crystal	symmetry	case	theory	remark	result	observed
wurtzite-stannite MnCu₂SiS₄	-	-	DFT-PBEsol	-	highest Γ-point phonon frequency of the simulation cell 503.7 cm^-1; largest single-site spin moment (m_max) 4.045 μ_B	ordered moment 4.1 μB (for Mn, 2 K, neutron powder diffraction)
Ba₅La	#123	-	DFT-PBEsol	-	highest Γ-point phonon frequency of the simulation cell 81.50 cm^-1	-
K₃Rh₃TeSe₅	#8	-	DFT-HSE06	-	highest Γ-point phonon frequency of the simulation cell 243.1 cm^-1; energy of mixing ΔE_mix (reference states: KRhSe₂ and KRhTe₂, both in space group R3̄m) 12.67 meV atom⁻¹	-
MnF₃	#167	keeping the CoF₃ lattice	DFT-PBEsol	-	highest Γ-point phonon frequency of the simulation cell 539.4 cm^-1; largest single-site spin moment (m_max) 3.427 μ_B	unstrained MnF3 (monoclinic, C2/c): ordered moment 4 μB (for Mn, 4.2 K)
CsKC₈N₆	#8	-	DFT-r2SCAN	-	highest Γ-point phonon frequency of the simulation cell 2285 cm^-1	-
SnGe₆C	#8	-	PET-OMAD-S (machine-learned potential)	-	highest Γ-point phonon frequency of the simulation cell 607.5 cm^-1	-
rhombohedral NiF₃	#167	-	HSEsol	doubtful: the cell's symmetry or starting geometry may have kept it from a lower structure	highest Γ-point phonon frequency of the simulation cell 797.8 cm^-1	-
HgTeS₂	#12	-	rVV10	-	highest Γ-point phonon frequency of the simulation cell 319.1 cm^-1	-